First-principles data

| Compound | Symmetry | Case | Method | Remark | Result | measured |
|---|---|---|---|---|---|---|
| Sr2MgReS6 (strontium magnesium rhenium sulfide) | I4/m | - | MACE-MPA-0 (machine-learned potential) | doubtful: it relaxed to a cell whose proportions differ from the given one's by over 8% | lowest optical phonon at the zone centre (negative if imaginary) -163.6 cm⁻¹ | - |
| Tl2ClI | Amm2 | -4.5% uniaxial strain along [100] | DFT-PBEsol | - | electron effective mass 0.29 electron masses | - |
| ZrTiGe4O12 | C2 | +1.2% shear strain between [001] and [010] | DFT-PBE | doubtful | hole mass (harmonic mean over directions) 2.543 m_e | - |
| CoPtAsI | P3m1 | - | DFT-PBE | - | density 9.610 g/cm³; mean distance to the nearest neighbour 2.536 Å; lattice constant a 3.721 Å; mean distance from the Co site to its 7 nearest neighbours 2.585 Å | - |
| Ce3ZrO8 (cerium zirconium oxide) | P4/mmm | started as P-4m2 | DFT-r2SCAN | doubtful: it includes the strain energy of another functional's geometry | energy relative to the P4/mmm structure -0.02 meV/atom | - |
| wurtzite indium phosphide | - | - | B3PW91 | - | theoretical band gap 1.79 eV | InP (P63mc): band gap 1.42 eV (nanostructure, 300 K, photoluminescence) |
| Fe2ScIn3S8 (iron scandium indium sulfide) | R-3m | +1.5% biaxial strain in the (0001) plane, other dimensions held | SevenNet-l3i5 (machine-learned potential) | - | energy relative to the unstrained cell 4.313 meV/atom; mean in-plane stress, positive in tension 2.025 GPa | - |
| matlockite-type BaFI | - | -1.5% uniaxial strain along [110] | DFT-r2SCAN | - | energy relative to the unstrained cell 0.921 meV/atom; uniaxial stress, positive in tension -0.663 GPa | - |
| In4TeSeS2 | P3m1 | - | GW (G₀W₀@PBE) | - | theoretical band gap 0.81 eV | - |
| VWN2 (vanadium tungsten nitride) | R-3m | at 5 GPa | PET-OMAD-S (machine-learned potential) | doubtful: it relaxed to a cell whose proportions differ from the given one's by over 8% | volume 9.1 Å³ per atom | - |
| zinc blende aluminum phosphide | F-43m | - | GW (G₀W₀@PBEsol) | - | theoretical smallest direct gap 3.962 eV | smallest direct gap 3.62 eV |
| Ca3LaTaAl3O12 | Amm2 | on the lattice of Sr3LaTaAl3O12 | DFT-PBEsol | - | mean distance to the nearest neighbour 2.026 Å; mean distance from the Ca site to its 12 nearest neighbours 2.739 Å | - |